Computed values

W2Nb4Si3Ge (space group No. 71); PET-MAD-S 1.6 (machine-learned potential); atomic volume: 15.4 Å3/atom
FeBr3 (space group R-3), at 0.5 GPa; rVV10; atomic volume: 26.4 Å3/atom
Hf2BaSrO6 (space group No. 123); r2SCAN meta-GGA; atomic volume: 14.1 Å3/atom
AgCaTeF (space group No. 129), +0.5% uniaxial strain parallel to [001]; PET-MAD-S 1.6 (machine-learned potential); atomic volume: 21.0 Å3/atom
InPd2Pt3 (space group No. 70), under 10 GPa pressure; r2SCAN meta-GGA; atomic volume: 15.1 Å3/atom
RuZrTi2N4 (space group No. 187), under 9 GPa pressure; r2SCAN meta-GGA; atomic volume: 10.1 Å3/atom
Sn3ZrS6Te2 (space group No. 156); r2SCAN+D3(BJ); atomic volume: 25.0 Å3/atom
Ta2Co4Si3Ge (space group No. 38); r2SCAN meta-GGA; atomic volume: 12.7 Å3/atom
BaKSb (space group No. 189); DFT (PBEsol); atomic volume: 39.3 Å3/atom
trimethylamine borane (C3H12BN) (space group No. 160); PET-OMAD-S+D3(BJ) (machine-learned potential); atomic volume: 7.4 Å3/atom [observed: volume 8.25 Å³/atom (150 K, diffraction)]
In5C3N (space group P63mc); vdW-DF2; atomic volume: 18.8 Å3/atom
D019 Ir3W (space group No. 194), biaxially strained by +1.6% in the (11-20) plane; DFT (PBEsol); atomic volume: 14.7 Å3/atom [observed: unstrained Ir3W (P63/mmc): volume 14.35 Å³/atom (diffraction)]
Au3NbS2Se2 (space group Cmm2); vdW-DF-C09; atomic volume: 26.2 Å3/atom
GaNiMn2N (space group No. 123); MACE-MPA-0 (machine-learned potential); atomic volume: 11.3 Å3/atom
barium selenide (BaSe) (space group No. 221); HSE06 hybrid DFT; atomic volume: 31.2 Å3/atom [observed: BaSe (Fm-3m): volume 35.94 Å³/atom (diffraction)]
WSi8 (space group I4/mmm); DFT (PBEsol); atomic volume: 13.8 Å3/atom
GaAl3In6P10 (space group No. 6); r2SCAN meta-GGA; atomic volume: 23.5 Å3/atom
TiRaSeO6 (space group No. 149), under 6 GPa pressure; r2SCAN meta-GGA; atomic volume: 14.0 Å3/atom
CoKBr3 (space group No. 194), AFM stacking of FM (0001) layers; DFT (PBEsol); atomic volume: 26.6 Å3/atom
P4S9 (space group P21/c), +1% uniaxial strain along [100]; r2SCAN+D3(BJ); atomic volume: 25.0 Å3/atom [observed: unstrained P4S9 (P21/c): volume 25.03 Å³/atom (diffraction)]
C4H20B4I2N2O6 (space group No. 2), under 3 GPa pressure; r2SCAN+D3(BJ); atomic volume: 8.8 Å3/atom
Rh3CaGe2 (space group No. 191), -2% uniaxial strain parallel to [0001]; PET-MAD-S 1.6 (machine-learned potential); atomic volume: 17.0 Å3/atom
ordered Mg0.5Cd0.5S (space group No. 38); r2SCAN-L; atomic volume: 24.9 Å3/atom
CsK2RhO2 (space group I4/mmm), +3% biaxial strain in the (001) plane; PET-OMat-S+D3(BJ) (machine-learned potential); atomic volume: 24.4 Å3/atom